Calculated properties

Q: What does HSE06@PBE give for NaLaZn2Cd2P4 [Pm]?
A: The theoretical band gap is 1.33 eV.

Q: What does DFT (LDA) give for the (110) face of tetragonal ScAlN₂ [P4/mmm] (film 8.6 angstroms in thickness)?
A: The EA is 2.67 eV.

Task: estimate the DFT-PBE result for Fe5Rh2Pd3 [P4/mmm].
Answer: magnetic moment 1.68 μ_B/atom

Task: estimate the WC result for the (100) face of epsilon-Au₃In (film 9.4 angstroms in thickness) (remark: doubtful: it includes the strain energy of another functional's geometry).
Answer: surface energy γ 0.77 J/m²

Q: What does PBE+D3(BJ) give for C incorporated on the N sublattice (C(N)) (site 4 of 4) in alpha-Si₃N₄ (substituted fraction x = 1/16)?
A: The net spin magnetization integrated over the cell is 1 μ_B and the maximum site-projected spin moment is 0.823 μ_B.

Q: What does SCAN give for B substituting for Si in TaSiC2 [P3m1] (25% B)?
A: The N(E) within ~0.4 eV of EF is 0.348 states/eV per atom.

Q: What does WC give for P incorporated on the C sublattice (P(C)) in rhombohedral TiNbC₂ [R3̄m] (substituted fraction x = 1/14)?
A: The N(E) within ~0.4 eV of EF is 0.339 states/eV per atom.

Q: What does MACE-MPA-0 (machine-learned potential) give for the (110) face of orthorhombic PtNiCu₂ [Pmm2] (film 4.2 angstroms in thickness)?
A: The surface energy γ is 1.39 J/m².

Q: What does DFT-r2SCAN give for a neutral Te-on-Se antisite in MoSeTe [P-3m1] (under +1.2% of biaxial strain in the (0001) plane (on the ordered crystal's own axes), 24-atom cell, from the pure elements) (remark: doubtful: it includes the strain energy of another functional's geometry)?
A: The ΔEf is 0.62 eV.

Task: estimate the DFT (LDA) result for trigonal FeCoNi [P3m1].
Answer: N(E) within ~0.2 eV of EF 1.385 states/eV per atom, Fermi-surface average of vF 2.322 10⁵ m/s, spin polarisation near the Fermi level -45.55 % and maximum site-projected spin moment 2.252 μ_B

Q: What does DFT-PBEsol give for a neutral vacant O site (Va(O)) (next to 3 Co and 1 Mg) in monoclinic MgCoO₂ [Pc] (supercell of 32 atoms)?
A: The average outward relaxation of the first-neighbor shell around the defect is -0.155 Å and the largest host-atom relaxation distance is 0.310 Å.

Task: estimate the DFT-PBEsol result for a neutral vacant Sn site (Va(Sn)) (site 1 of 2) in orthorhombic Li₃Ag₃Sn₂ [Pmm2] (-1% biaxial strain in the (001) plane of the ordered structure, 32-atom supercell, referenced to the pure elements).
Answer: ΔEf 1.51 eV

Q: What does DFT-PBEsol give for a sheet of NbMoS4 [Cm] (2 layers)?
A: The workfunction is 6.12 eV.

Task: estimate the DFT-PBEsol result for the (010) face of orthorhombic CoB₄ [Pnnm] (film 8.0 angstroms in thickness).
Answer: average distance from each atom to its closest neighbor 1.752 Å, slab thickness between the outermost nuclei 7.270 Å and shortest interatomic distance 1.670 Å

Q: What does DFT (LDA) give for the (100) face of tetragonal LiBGeO₄ [I4̄] (film 11.4 angstroms in thickness)?
A: The EA is 4.21 eV.

Task: estimate the DFT-PBEsol result for high-temperature clinoenstatite (MgSiO3) [C2/c].
Answer: mean high-frequency relative permittivity 2.824 and directionally averaged long-wavelength refractive index 1.681
Experimentally, MgSiO3 (Pbca) has an electronic permittivity of 2.69 (along b, 60 K, polarised infrared reflectance). Experimentally, MgSiO3 (phase not stated) has a refractive index of 1.65 (at 589 nm).

Q: What does DFT (LDA) give for the (001) face of tetragonal TiNbN₂ [I4₁/amd] (film 10.7 angstroms in thickness)?
A: The workfunction is 3.47 eV.

Q: What does DFT-PBEsol give for the (110) face of tetragonal Mn₂ZnAl [P4/mmm] (film 5.7 angstroms in thickness)?
A: The N(E) within ~0.2 eV of EF is 0.818 states/eV per atom, the spin polarisation near the Fermi level is -34.01 % and the maximum site-projected spin moment is 3.001 μ_B.

Task: estimate the AM05 result for a (111) film of Ni3Fe (about 8 Å thick, with Co for the outermost Ni).
Answer: magnetic moment 1.54 μ_B/atom

Q: What does vdW-DF-C09 give for In2AlGaTe4 [P3m1]?
A: The InGaTe₂–InAlTe₂ mixing energy (P6̄m2 endmembers as reference) is -3.611 meV/atom.

Task: estimate the DFT-PBE result for a neutral Si vacancy (site 1 of 2) in GeSi2N4 [P21/m] (28-atom cell) (remark: doubtful: the moment doesn't fit the electron count, so bands are partly filled on this k-mesh).
Answer: net spin magnetization integrated over the cell 2.984 μ_B and maximum site-projected spin moment 0.667 μ_B

Q: What does DFT (LDA) give for the (100) face of monoclinic Au₃CuSn₄ [C2/m] (film 16.1 angstroms in thickness) (remark: doubtful)?
A: The N(E) within ~0.2 eV of EF is 0.435 states/eV per atom.

Q: What does rev-vdW-DF2 give for a two-dimensional (2D) nanosheet of rhombohedral FeCl₂ [R3̄m] (4L)?
A: The cleaving energy is 0.24 J/m².

Q: What does HSE06@PBE give for Cd2ZnSeTe2 [P3m1]?
A: The theoretical band gap is 1.14 eV.